First-principles data

[DFT-HSE06] CsK2NaAu2As2 (Pm): volume per atom = 30.8 Å³/atom
[PET-OMat-S (machine-learned potential)] Ti2RhNiSb2 (R3m): volume per atom = 18.5 Å³/atom
[DFT-PBEsol] TiRu4SiGe2 (Pmmm): volume per atom = 13.3 Å³/atom
[DFT-r2SCAN] SRO (Imma): volume per atom = 12.2 Å³/atom; vs lab value: SrRuO3 (Pnma): volume 12.08 Å³/atom (diffraction)
[DFT-r2SCAN] BaCaMg4Bi4 (Cmmm): volume per atom = 31.2 Å³/atom
[DFT-r2SCAN] Ni2AuSn (I4/mmm): volume per atom = 14.4 Å³/atom
[DFT-PBEsol] Pt3PdNi4 (P4mm): volume per atom = 12.8 Å³/atom
[MACE-MPA-0 (machine-learned potential)] Mg4La4N4S3O (Cm): volume per atom = 19.5 Å³/atom